Computed values

crystal & symmetry & case & method & remark & result & lab value \\
\hline
manganese thiochromite & I4$_1$/amd, No. 141 & - & DFT (LDA) & doubtful: the moment doesn't fit the electron count, so bands are partly filled on this k-mesh & largest local spin magnetic moment μ$_{spin}$ 3.361 μB & MnCr2S4 (Fd-3m): ordered moment 4.7 μB (powder, for Mn, 4.2 K, neutron diffraction) \\
BiSbP2O10 & P-1 & - & DFT-PBEsol & - & hole effective mass (harmonic mean over directions) 2.856 m0 & - \\
wurtzite indium(III) arsenide(10$\bar{1}$0) surface & - & 14.9 Å slab & DFT-PBE & - & calculated direct band gap 0.407 eV & InAs (wurtzite, P63mc): band gap 0.48 eV (nanostructure, 10 K, polarized photocurrent spectroscopy) \\
KScSTe(11$\bar{2}$0) surface & R3m, No. 160 & 4.1 Å slab & DFT-PBE & - & ionization energy 5.03 eV & - \\
ordered Sn$_{0.5}$Ge$_{0.5}$Se & Pmn2$_1$, No. 31 & - & DFT (LDA) & - & volume 23.3 Å3/atom & - \\
GeWO$_5$ & Pmc2$_1$, No. 26 & - & DFT-PBE & - & volume 14.9 Å3/atom & - \\
Sr$_2$LaTaAs$_4$(100) surface & C2/m, No. 12 & 7.1 Å slab & vdW-DF2 & - & work function 1.33 eV & - \\
NaCu$_3$TiSe$_4$ & P$\bar{4}$3m, No. 215 & - & DFT-PBE & - & calculated bandgap energy 1.36 eV & - \\
LuCuS2 & P3m1 & (11-20) surface, 7.6 Å film & DFT-PBEsol & - & ionization energy 4.72 eV & - \\
silver indium ditelluride(11$\bar{2}$0) surface & R3m, No. 160 & 7.0 Å slab & DFT-PBE & - & avg. NN distance r$_{NN}$ 2.759 Å; film thickness (nucleus to nucleus) 5.326 Å; minimum distance between any two atoms 2.718 Å & - \\
MnAu$_4$(110) surface & I4/m, No. 87 & 9.1 Å slab & DFT-PBEsol & - & avg. NN distance r$_{NN}$ 2.742 Å; film thickness (nucleus to nucleus) 7.899 Å; minimum distance between any two atoms 2.690 Å & - \\
TiZrCN & R3m, No. 160 & point defect Ge$_{C}$ (next to 3 Ti and 3 Zr), 1 in every 8 substituted & DFT-r2SCAN & - & unit cell dimension a 3.218 Å; cell length c 31.28 Å; ⟨d⟩ from the doped site to its 6 NNs 2.436 Å; volume change per atom 3.668 % & - \\
MgCdZnO3 & P3m1 & P substituting for O (next to 3 Cd and 1 Mg), 1 in 18 & AM05 & - & calculated ε(lowest unoccupied) − ε(highest occupied) 0.000 eV & - \\
1T-SnSe2 & P-3m1 & sheet, 2 layers & DFT (LDA) & - & cleavage energy E$_{cl}$ 0.21 J m⁻² & - \\
Mo2S3Se & C2/m & sheet, 1 layer & DFT (LDA) & doubtful & ionization energy 5.63 eV & - \\
TiMo & Cmmm, No. 65 & - & DFT-PBE & - & volume 15.9 Å3/atom & - \\
LiSbSn$_2$O$_6$ & R3, No. 146 & point defect Nb$_{Sn}$ (site 1 of 2), 1 in every 6 substituted & DFT-PBE & - & energy of substitution -2.75 eV & - \\
lanthanum yttriate(010) surface & P2$_1$/m, No. 11 & 3.7 Å slab & vdW-DF-C09 & - & ionization energy 4.52 eV & - \\
W & Im-3m & - & rev-vdW-DF2 & - & electronic DOS in a window of about ±0.4 eV centered on the Fermi energy 0.485 states/eV per atom; orientationally averaged unscreened plasma frequency 7.730 eV; (ρλ)_avg over directions 8.075 10⁻¹⁶ Ω m² & plasma energy 6.2 eV (295 K, Drude fit); W (Im-3m): product of resistivity and mean free path 10.1 10⁻¹⁶ Ω m² (film, by Fuchs' model, Fuchs-Sondheimer fit of resistivity against thickness) \\
Pt$_2$Ga$_3$(0001) surface & P$\bar{3}$m1, No. 164 & 10.4 Å slab & DFT-PBE & doubtful: it includes the strain energy of another functional's geometry & γ$_{surf}$ 1.08 J m⁻² & - \\
molybdenum(111) surface & - & 7.3 Å slab & PBEsol+SOC & - & work function 4.17 eV & work function 4.3 eV (single crystal, (111) face, thermionic emission) \\
GeSi$_5$ & P3m1, No. 156 & neutral point defect Va$_{Ge}$, calculated in a cell of 24 atoms & DFT-HSE06 & doubtful & M$_{tot}$ per cell 0.500 μB; largest local spin magnetic moment μ$_{spin}$ 0.109 μB & - \\
BiSbSTe$_2$ & R3m, No. 160 & 2D sheet, 3L & PBE+D3(BJ) & doubtful & electron affinity 5.39 eV & - \\
Zr$_5$GaSn$_3$ & P6$_3$/mcm, No. 193 & - & WC & - & electronic DOS in a window of about ±0.4 eV centered on the Fermi energy 0.612 states/eV per atom & - \\